Formula  Space group  System  Theory  Result  experiment
trigonal GaAl5N6  P31m  C dopant on a N site (site 2 of 3), 16.7% C doping  GGA-PBE  lattice constant a 5.515 Å; lattice constant c 5.083 Å; mean distance from the doped site to its 4 nearest neighbours 1.982 Å; change in volume per atom 3.126 %  -
wurtzite LiI  -  ε_biaxial = -1.2%, strain plane (0001)  GGA-PBE  lattice constant a 4.511 Å; lattice constant c 7.502 Å  LiI (P63mc): a = 4.514, c = 7.311 Å (film, X-ray diffraction)
orthorhombic ordered Ta0.4Nb0.6N  Amm2  -  GGA-PBE  lattice constant a 2.889 Å; lattice constant b 14.79 Å; lattice constant c 5.122 Å  -
rhombohedral GeSb2Se2Te2  R-3m  P dopant on a Se site, 1-in-8 replacement  GGA-PBEsol  lattice constant a 4.102 Å; lattice constant c 37.56 Å; mean distance from the doped site to its 6 nearest neighbours 2.823 Å; change in volume per atom -0.688 %  -
orthorhombic CoMnAs2  Pmn2_1  -  GGA-PBE  lattice constant a 3.458 Å; lattice constant b 5.383 Å; lattice constant c 5.976 Å; density 7.874 g/cm³; mean distance to the nearest neighbour 2.345 Å; shortest distance between two atoms 2.337 Å  -
rhombohedral IrPd  R-3m  -  GGA-PBE  lattice constant a 2.762 Å; lattice constant c 26.97 Å; density 16.70 g/cm³; mean distance to the nearest neighbour 2.717 Å; shortest distance between two atoms 2.672 Å  -
4H-SnS2  P6_3mc  -  PBE+D3(BJ)  lattice constant a 3.667 Å; lattice constant c 11.61 Å; density 4.491 g/cm³; mean distance to the nearest neighbour 2.582 Å; mean spacing of the layers 5.806 Å  a = 3.645 Å (4H); SnS2 (P-3m1): density 4.5 g/cm³ (288 to 298 K)
orthorhombic Fe3CoB4  Amm2  Mn dopant on a Fe site (site 1 of 2), 1-in-9 replacement  GGA-PBEsol  lattice constant a 5.958 Å; lattice constant b 2.835 Å; lattice constant c 7.323 Å; mean distance from the doped site to its 7 nearest neighbours 2.137 Å; change in volume per atom 0.575 %  -
rhombohedral CuZn  R-3m  -  GGA-PBEsol  lattice constant a 2.625 Å; lattice constant c 12.49 Å; density 8.617 g/cm³; mean distance to the nearest neighbour 2.575 Å; shortest distance between two atoms 2.575 Å  CuZn (zhanghengite, Pm-3m): density 8.32 g/cm³ (calculated from X-ray cell)
cubic NiRu3Al4  Im-3m  Pd dopant on a Ni site, 1-in-4 replacement  GGA-PBEsol  lattice constant a 5.918 Å; mean distance from the doped site to its 8 nearest neighbours 2.607 Å; change in volume per atom 0.849 %  -
monoclinic ordered In0.5Al0.5Sb  Cm  -  GGA-PBEsol  lattice constant a 16.63 Å; lattice constant b 4.473 Å; lattice constant c 10.67 Å  -
hexagonal Ga2AuBi3  P6/mmm  -  GGA-PBEsol  lattice constant a 5.436 Å; lattice constant c 5.814 Å; density 10.75 g/cm³; mean distance to the nearest neighbour 2.907 Å; shortest distance between two atoms 2.907 Å  -
orthorhombic ordered Hf0.5Ti0.5Si2  Amm2  -  GGA-PBE  lattice constant a 3.619 Å; lattice constant b 3.612 Å; lattice constant c 14.12 Å  -
orthorhombic Al3As2Sb  Imm2  -  r²SCAN  lattice constant a 4.130 Å; lattice constant b 12.39 Å; lattice constant c 5.841 Å; density 3.915 g/cm³; mean distance to the nearest neighbour 2.492 Å; mean distance from Al to its 4 nearest neighbours 2.532 Å  -
tetragonal YSc2InN4  P4mm  Zr dopant on a Sc site (site 2 of 2), 12.5% Zr doping, -0.75% biaxial strain in the (001) plane  GGA-PBEsol  lattice constant a 3.240 Å; lattice constant c 9.395 Å; mean distance from the doped site to its 6 nearest neighbours 2.242 Å; change in volume per atom 0.348 %  -
monoclinic PtPdSi2  P2_1/m  Au dopant on a Pd site, biaxially strained by -3% in the ordered crystal's own (010) plane, 1 out of 8  GGA-PBEsol  lattice constant a 5.376 Å; lattice constant b 3.714 Å; lattice constant c 5.799 Å; mean distance from the doped site to its 10 nearest neighbours 2.668 Å; change in volume per atom 0.758 %  -
La2HgPbSi2  Imm2  -  GGA-PBEsol  lattice constant a 4.377 Å; lattice constant b 4.567 Å; lattice constant c 15.14 Å; density 8.139 g/cm³; mean distance to the nearest neighbour 2.791 Å; shortest distance between two atoms 2.474 Å  -
tetragonal CoAl  P4/mmm  ε_biaxial = -0.5%, strain plane (001)  GGA-PBE  lattice constant a 2.837 Å; lattice constant c 2.864 Å  -
monoclinic FePdAs2Se2  P2_1  -  GGA-PBEsol  lattice constant a 5.846 Å; lattice constant b 5.842 Å; lattice constant c 5.863 Å; density 7.796 g/cm³; mean distance to the nearest neighbour 2.353 Å; β of the conventional cell 90.55 °  -
AgAlSb4O12  P2/m  Sn substituting for Sb (site 2 of 2), 12.5% Sn  GGA-PBEsol  lattice constant a 4.456 Å; lattice constant b 9.127 Å; lattice constant c 5.201 Å; mean distance from the doped site to its 6 nearest neighbours 2.072 Å; change in volume per atom -1.085 %  -
tetragonal Al3AsSb2  P-4m2  -  GGA-PBE  lattice constant a 4.294 Å; lattice constant c 18.17 Å  -
trigonal ordered WS0.5Se1.5  P3m1  As dopant on a Se site (site 3 of 3), 16.7% As doping  rev-vdW-DF2  lattice constant a 3.247 Å; lattice constant c 12.96 Å; mean distance from the doped site to its 3 nearest neighbours 2.621 Å; change in volume per atom -1.009 %  -
orthorhombic ordered W0.5Mo0.5N  Pmn2_1  O dopant on a N site (next to 5 Mo and 1 W), 6.25% O doping  GGA-PBEsol  lattice constant a 2.836 Å; lattice constant b 11.44 Å; lattice constant c 4.912 Å; mean distance from the doped site to its 6 nearest neighbours 2.216 Å; change in volume per atom 0.313 %  -
trigonal Pb3SSeTe  P3m1  In dopant on a Pb site (next to 3 S and 3 Te), 1-in-12 replacement  r²SCAN  lattice constant a 4.392 Å; lattice constant c 10.73 Å; mean distance from the doped site to its 6 nearest neighbours 2.986 Å; change in volume per atom -0.991 %  -
tetragonal scheelite BiVO4  -  Cl dopant on an O site, 6.25% Cl doping  r²SCAN  lattice constant a 5.266 Å; lattice constant c 11.87 Å; mean distance from the doped site to its nearest neighbour 2.343 Å; change in volume per atom 7.946 %  -
zinc-blende AlP  -  -  GGA-PBE  lattice constant a 5.508 Å; density 2.304 g/cm³; mean distance to the nearest neighbour 2.385 Å; mean distance from Al to its 4 nearest neighbours 2.385 Å  a = 5.451 Å (cubic), density 2.4 g/cm³ (cubic, 300 K)
CuAl2-type CrSb2  I4/mcm  Sn substituting for Sb, 1 in 16  GGA-PBE  lattice constant a 6.531 Å; lattice constant c 5.732 Å; mean distance from the doped site to its 5 nearest neighbours 2.888 Å; change in volume per atom -0.484 %  -
Hf5Nb3N8  P2/m  -  GGA-PBE  lattice constant a 6.427 Å; lattice constant b 4.484 Å; lattice constant c 7.077 Å  -
hexagonal TaNb4CN4  P-6m2  O dopant on a N site (next to 6 Nb), 1-in-16 replacement  GGA-PBE  lattice constant a 2.975 Å; lattice constant c 14.43 Å; mean distance from the doped site to its 6 nearest neighbours 2.273 Å; change in volume per atom 0.108 %  -
Li5Al4  P-3m1  Pb substituting for Al (next to 4 Al and 10 Li), 1 in 16  GGA-PBEsol  lattice constant a 4.462 Å; lattice constant c 8.414 Å; mean distance from the doped site to its 14 nearest neighbours 2.993 Å; change in volume per atom 2.313 %  -
K3SbO4  P2/c  -  GGA-PBEsol  lattice constant a 6.531 Å; lattice constant b 7.349 Å; lattice constant c 5.691 Å; density 3.884 g/cm³; mean distance to the nearest neighbour 2.230 Å; β of the conventional cell 108.5 °  -
tetragonal Ge5Sn  I-4m2  Sb dopant on a Sn site, 1-in-5 replacement  GGA-PBE  lattice constant a 4.194 Å; lattice constant c 17.85 Å; mean distance from the doped site to its 4 nearest neighbours 2.689 Å; change in volume per atom 1.018 %  -